Simulation summary

Compound & Symmetry & Method & Remark & Result & measured \\
\hline
Mo$_2$FeRbO$_8$ & P$\bar{3}$m1 & PBE+D3 & D3 may have made this false & a 5.746 angstrom; c-axis length 7.626 angstrom & a = 5.69, c = 7.48 Å \\
dolomite CaMgC$_2$O$_6$ & R$\bar{3}$ & PBE & - & a 4.856 angstrom; c-axis length 16.222 angstrom & a = 4.813, c = 16.022 Å (dolomite) \\
Al$_2$Fe$_3$Si$_4$ & Cmcm & BEEF-vdW & - & a 3.652 angstrom; cell length b 12.216 angstrom; c-axis length 10.072 angstrom & a = 3.669, b = 12.385, c = 10.147 Å (293 K, diffraction, on the paper's own axes) \\
Ag5SbS4 & Cmc21 & OFR2 & - & a 7.730 angstrom; cell length b 12.225 angstrom; c-axis length 8.695 angstrom & a = 7.84, b = 12.47, c = 8.54 Å (diffraction, on the paper's own axes) \\
Eu2W3O12 & C2/c & r2SCAN+D3 & - & a 7.643 angstrom; cell length b 11.344 angstrom; c-axis length 11.457 angstrom; crystallographic angle β 109.31 deg & - \\
wurtzite CdS & P63mc & revPBE+D3 & - & a 4.131 angstrom; c-axis length 6.729 angstrom & a = 4.137, c = 6.716 Å (300 K) \\
BaB$_6$ & Pm$\bar{3}$m & HSE06+D3 & - & a 4.218 angstrom & a = 4.289 Å (cubic) \\
Sb$_2$O$_5$ & C2/c & RPBE & - & a 12.993 angstrom; cell length b 4.974 angstrom; c-axis length 5.566 angstrom; crystallographic angle β 103.49 deg & a = 12.65, b = 4.78, c = 5.42 Å (powder, X-ray diffraction, on the paper's own axes) \\
alpha-ThSi2-type LaSi$_2$ & - & optB86b-vdW & - & a 4.316 angstrom; c-axis length 13.860 angstrom & a = 4.27, c = 13.74 Å (ThSi2 type) \\
pyrite-type MnTe$_2$ & Pa$\bar{3}$ & rVV10 & - & a 6.748 angstrom & a = 6.951 Å (pyrite) \\
AlI$_3$ & P2$_1$/c & r2SCAN & - & a 9.840 angstrom; cell length b 6.313 angstrom; c-axis length 12.245 angstrom; crystallographic angle β 108.06 deg & - \\
Re2C & P63/mmc & BEEF-vdW & - & a 2.859 angstrom; c-axis length 9.898 angstrom & a = 2.842, c = 9.858 Å (powder XRD) \\
ZnEuGeS$_4$ & Fddd & RPBE & - & a 12.471 angstrom; cell length b 20.919 angstrom; c-axis length 21.122 angstrom & a = 12.234, b = 20.398, c = 20.682 Å (296 K, diffraction, on the paper's own axes) \\
epsilon-FeSi & P213 & PBEsol & - & a 4.403 angstrom & a = 4.483 Å (B20) \\
Sn$_3$Hf$_5$ & P6$_3$/mcm & vdW-DF-cx & - & a 8.351 angstrom; c-axis length 5.655 angstrom & a = 8.376, c = 5.737 Å (diffraction) \\
δ-SnAu & - & PBEsol & - & a 4.333 angstrom; c-axis length 5.549 angstrom & a = 4.32 Å (NiAs type) \\